Computed values

- orthorhombic ordered In0.5Ga0.5P0.5Sb0.5 (space group Pmm2, #25), (001) plane strained biaxially by -2.4%: PW91 atomic volume 27.8 Å3/atom
- Nb4S3Se5 (space group P3m1): r²SCAN calculated energy gap 0.00 eV
- hexagonal tantalum(IV) selenide (space group P63/mmc, #194): PBE+D3(BJ) unit-cell parameter a 3.425 Å, lattice parameter c 12.69 Å, volumetric mass density 8.728 g/cm3, average nearest-neighbour interatomic distance 2.596 Å [experiment: a = 3.437 Å (2H), density = 8.66 g/cm³ (2H)]
- molybdic anhydride-II (space group P21/m, #11), ε_[010] = +1.6%, uniaxial: LDA atomic volume 11.9 Å3/atom [experiment: unstrained MoO3 (Pnma): volume = 12.69 Å³/atom (diffraction)]